DFT results

beta-Li2TiO3 (space group C2/c)
functional: PBEsol
remark: doubtful
electron effective mass: 1.66 m_e

alpha-quartz GeO2 (space group No. 154)
functional: WC
electron effective mass: 0.40 m_e

ordered Hf0.2Zr0.8O2 (space group No. 166)
functional: PBEsol
electron effective mass: 0.85 m_e

Mg2TiSiO6 (space group No. 146), uniaxial strain ε = -1.2% along [11-20]
functional: PBEsol
remark: doubtful
electron effective mass: 4.63 m_e

erniggliite (Tl2As2SnS6), +2.4% equibiaxial strain in (0001), other strain components zero
functional: r2SCAN
electron effective mass: 0.43 m_e

ordered Mg0.2Zn0.8O (space group No. 119)
functional: r2SCAN
electron effective mass: 0.23 m_e

ordered Zr0.75Hf0.25O2 (space group No. 123)
functional: PBE
electron effective mass: 0.85 m_e

Sc2In3AlN6 (scandium indium aluminum nitride) (space group No. 69), [010]–[001] shear strain: +1.5%
functional: r2SCAN
electron effective mass: 0.16 m_e

GaAl2PAs2 (space group I-4m2)
functional: LDA
electron effective mass: 0.33 m_e

Li2TaNbO6 (space group R3)
functional: PBEsol
remark: doubtful: the result may have an error that comes from the set-up or the analysis
electron effective mass: 1.56 m_e

Al4PAs3 (space group Amm2), on the lattice of Ga4PAs3
functional: MS2
electron effective mass: 0.32 m_e

Ba2NiB6O12 (space group No. 148)
functional: rev-vdW-DF2
remark: doubtful
electron effective mass: 5.36 m_e

ordered Zr0.5Ti0.5O2 (space group No. 65), (001) biaxial strain, ε = +1%
functional: r2SCAN
remark: doubtful
electron effective mass: 0.91 m_e

BaSr2Hf3O9 (barium strontium hafnium oxide) (space group No. 164)
functional: PBEsol
electron effective mass: 0.46 m_e

InGaAl2O6 (space group Cm)
functional: PBE
electron effective mass: 0.29 m_e

ordered In0.5Ga0.5P (space group No. 160)
functional: PBE
electron effective mass: 0.06 m_e
expt.: In0.5Ga0.5P (alloy, F-43m): electron mass 0.092 m_e (film, optically detected cyclotron resonance)